B1 ZrN, (001) plane strained biaxially by -3%, remaining dimensions unchanged
functional: DFT (r2SCAN)
resistivity at 300 K: 11 μΩ cm
experiment: unstrained ZrN (fcc, Fm-3m): resistivity 21 μΩ cm

wurtzite ZnTe
functional: optB88-vdW
elastic constant C33: 90.72 GPa
elastic constant C44: 18.29 GPa
Poisson's ratio (Hill average): 0.312
longitudinal speed of sound in a polycrystal: 3.736 km/s
transverse speed of sound in a polycrystal: 1.951 km/s
elastic Debye temperature: 208.8 K
experiment: ZnTe (F-43m): Poisson's ratio 0.3 (isotropic average of measured elastic constants), longitudinal speed of sound 3.8 km/s (298 K); ZnTe (cubic, F-43m): Debye temperature 225 K (single crystal)